Calculated properties

We ran r2SCAN+rVV10 on Ag2MgSn2Cl8 (P-1) and found that its net magnetization is 0.00 Bohr magnetons per atom. When CuAu2Hg2 (I4/mmm) is calculated with r2SCAN meta-GGA, the net magnetization is 0.00 Bohr magnetons per atom. We ran r2SCAN meta-GGA on PdAu17Al36 (P4/mmm) and found that its net magnetization is 0.00 Bohr magnetons per atom. We ran HSE06 hybrid DFT on Zn3Sb2O3F6 (I-43m) and found that its net magnetization is 0.00 Bohr magnetons per atom. We ran r2SCAN+rVV10 on Cu2CdSiSe4 (P-42m) and found that its net magnetization is 0.00 Bohr magnetons per atom. When La15AgCu16O48 (Cm) is calculated with r2SCAN+U, the net magnetization is 0.00 Bohr magnetons per atom. When Al2Cr3O12 (aluminum chromate) (R-3) is calculated with r2SCAN meta-GGA, the net magnetization is 0.00 Bohr magnetons per atom. When BiScSnO6 (P321) is calculated with r2SCAN+rVV10, the net magnetization is 0.00 Bohr magnetons per atom. When Fe2O3 (ferric oxide) (Pna2_1) is calculated with r2SCAN+U, the net magnetization is 0.00 Bohr magnetons per atom. In experiments on Fe2O3 (Pna21), the saturation moment per atom is 0.09378 μB (nanostructure, 5 K, SQUID magnetometry). We ran r2SCAN meta-GGA on MgZn2WO6 (R3) and found that its net magnetization is 0.00 Bohr magnetons per atom. When α-manganese bismuth is calculated with r2SCAN meta-GGA, the net magnetization is 1.97 Bohr magnetons per atom. When MnBi (P63/mmc) is measured, the saturation moment per atom is 1.9 μB (NiAs type). We ran r2SCAN meta-GGA on MgCdZn2Be4Te8 (P1) and found that its net magnetization is 0.00 Bohr magnetons per atom. We ran r2SCAN meta-GGA on Ba2CaLaRu2Ta2O12 (P4_2/nnm) (remark: the magnetic order is undecided) and found that its net magnetization is 0.05 Bohr magnetons per atom. We ran HSE06 hybrid DFT on La2W2O9 (P-1) and found that its net magnetization is 0.00 Bohr magnetons per atom. When Mn2RuAg (P4/mmm) is calculated with r2SCAN meta-GGA, the net magnetization is 0.00 Bohr magnetons per atom. We ran HSEsol on Na2Si25C24H15I (P1) and found that its net magnetization is 0.00 Bohr magnetons per atom. When Ac3Au3Sb4 (I-43d) is calculated with r2SCAN meta-GGA, the net magnetization is 0.00 Bohr magnetons per atom. When KPb5LuO12 (C2/m) is calculated with r2SCAN+rVV10, the net magnetization is 0.00 Bohr magnetons per atom. When CuGaAlO4 (P4_122) is calculated with r2SCAN+U, the net magnetization is 0.00 Bohr magnetons per atom. When LaN2 (C2/c) is calculated with r2SCAN meta-GGA, the net magnetization is 0.00 Bohr magnetons per atom. When Li6GaAl(O2)8 (C2/m) is calculated with r2SCAN meta-GGA, the net magnetization is 0.17 Bohr magnetons per atom. We ran GGA-PBEsol on LuFeC2 (Amm2) and found that its net magnetization is 0.23 Bohr magnetons per atom. When MgIn4ON4 (Pmc2_1) is calculated with r2SCAN+rVV10, the net magnetization is 0.00 Bohr magnetons per atom. When CeGeAsO6 (P312) is calculated with HSE06 hybrid DFT (remark: the magnetic order is undecided), the net magnetization is 0.11 Bohr magnetons per atom.